Q: What does vdW-DF-C09 give for CsScH2P2O8 (No. 14) (+4.5% uniaxial deformation along [100])?
A: The calculated minimum direct energy gap is 4.753 eV.

Q: What does LDA give for carbon disulfide (CS2) (No. 60) (under 1.5 GPa)?
A: The calculated minimum direct energy gap is 2.583 eV.

Task: estimate the PBEsol result for BaHfSb2O8 (No. 12).
Answer: calculated minimum direct energy gap 2.441 eV

Q: What does HSE06 give for Cs2TlAlCl6 (No. 225)?
A: The calculated minimum direct energy gap is 5.246 eV and the hole conductivity effective mass (directional harmonic mean) is 1.201 m_0.

Task: estimate the DD-r2SCANH result for Mg2SnSiN4 (No. 121) (under 4.5 GPa).
Answer: calculated minimum direct energy gap 4.027 eV

Task: estimate the WC result for CsKNa2Cd4P4 (No. 107) (in the CsKNa2Mg4P4 lattice).
Answer: calculated minimum direct energy gap 0.337 eV

Task: estimate the HSE06@PBE result for zinc metasilicate (ZnSiO3) (No. 155) (-1% (0001) biaxial strain).
Answer: calculated minimum direct energy gap 5.841 eV

Task: estimate the HSE06 result for BaMnCO3F2 (P63/m) (spins alternating (0001) planes).
Answer: calculated minimum direct energy gap 5.666 eV and maximum site-projected spin moment 4.600 μB

Q: What does AK13 give for Al2CuAgO4 (P-6m2)?
A: The calculated minimum direct energy gap is 2.327 eV.

Q: What does HSE06 give for CaLaPTe (No. 160)?
A: The calculated minimum direct energy gap is 2.082 eV and the hole conductivity effective mass (directional harmonic mean) is 0.356 m_0.

Task: estimate the r2SCAN result for ZnWN2 (No. 186) (under 10 GPa) (remark: doubtful: the gap is so narrow that the bands may be crossed or inverted).
Answer: calculated minimum direct energy gap 1.530 eV

Q: What does DD-RSH-CAM give for C8H4P2 (P21/c)?
A: The calculated minimum direct energy gap is 3.686 eV.

Task: estimate the HSE06 result for Cd2HgSe3 (No. 156).
Answer: calculated minimum direct energy gap 0.456 eV

Task: estimate the GW (G₀W₀@r2SCAN) result for triclinic silver dimolybdate (-2% (100) biaxial strain).
Answer: calculated minimum direct energy gap 3.655 eV
Experimentally, unstrained Ag2Mo2O7 (P-1) has a smallest direct gap of 2.71 eV (diffuse reflectance).

Q: What does DD-RSH-CAM give for C2H8Cl2N4S2Zn (P-1)?
A: The calculated minimum direct energy gap is 7.149 eV.

Task: estimate the WC result for Zn4O3Se (No. 121).
Answer: calculated minimum direct energy gap 0.443 eV

Q: What does r2SCAN give for RbAgSiCl6 (No. 149) (under 2 GPa)?
A: The calculated minimum direct energy gap is 3.175 eV.

Q: What does r2SCAN0 give for anticotunnite lithium oxide (uniaxially strained by +1.5% along [001], zero transverse strain)?
A: The calculated minimum direct energy gap is 8.732 eV.

Q: What does HSE06 give for calcium silicon nitride (CaSiN2) (No. 129)?
A: The calculated minimum direct energy gap is 1.920 eV and the median photon energy hν for optical transitions is 9.766 eV.
Experimentally, CaSiN2 (orthorhombic, Pbca) has an optical gap of 4.16 eV (approximate value, diffuse reflection spectrum).

Q: What does B1WC give for HfSn2SSe5 (No. 156) (-0.75% uniaxial deformation along [1-100])?
A: The calculated minimum direct energy gap is 1.810 eV.

Task: estimate the PBEsol0 result for PbCdSSe (No. 8).
Answer: calculated minimum direct energy gap 2.303 eV

Task: estimate the HSE06+D3(BJ) result for C10H6F6N2O2 (P-1).
Answer: calculated minimum direct energy gap 4.330 eV

Task: estimate the ωB97X result for K4CuAgSbBi (Cm).
Answer: calculated minimum direct energy gap 5.620 eV

Task: estimate the PBE0 result for Cd5SSeTe3 (No. 8) (+3% (001) biaxial strain).
Answer: calculated minimum direct energy gap 1.845 eV

Q: What does TASK give for NiPt3O8 (No. 164) (+0.75% (0001) biaxial strain)?
A: The calculated minimum direct energy gap is 0.978 eV.

Task: estimate the GW (G₀W₀@r2SCAN) result for S (Pnnm) (+3% biaxial strain in the (001) plane, other dimensions held).
Answer: calculated minimum direct energy gap 4.077 eV

Q: What does vdW-DF give for In2F3 (C2/m) (+1.5% biaxial strain in the (001) plane, other dimensions held)?
A: The calculated minimum direct energy gap is 2.159 eV.

Task: estimate the M06-SX result for CsBe4Bi3 (No. 123) (remark: doubtful: the gap is so narrow that the bands may be crossed or inverted).
Answer: calculated minimum direct energy gap 0.341 eV

Q: What does HSE06+D3 give for mercurous bromide (HgBr) (No. 139) (in the HgCl lattice)?
A: The calculated minimum direct energy gap is 3.475 eV and the hole conductivity effective mass (directional harmonic mean) is 0.852 m_0.

Q: What does HSE06@PBE give for CaMgMo2N6 (No. 1)?
A: The calculated minimum direct energy gap is 1.122 eV.

Task: estimate the r2SCAN0+SOC result for cadmium silicon phosphide (CdSiP2) (No. 122) (uniaxially strained by -2.4% along [110], zero transverse strain).
Answer: calculated minimum direct energy gap 2.784 eV
Experimentally, unstrained CdSiP2 (I-42d) has a smallest direct gap of 2.65 eV (298 K).

Task: estimate the rev-vdW-DF2 result for Sn2Pb2SeTe3 (No. 156) (remark: doubtful: the gap is so narrow that the bands may be crossed or inverted).
Answer: calculated minimum direct energy gap 0.205 eV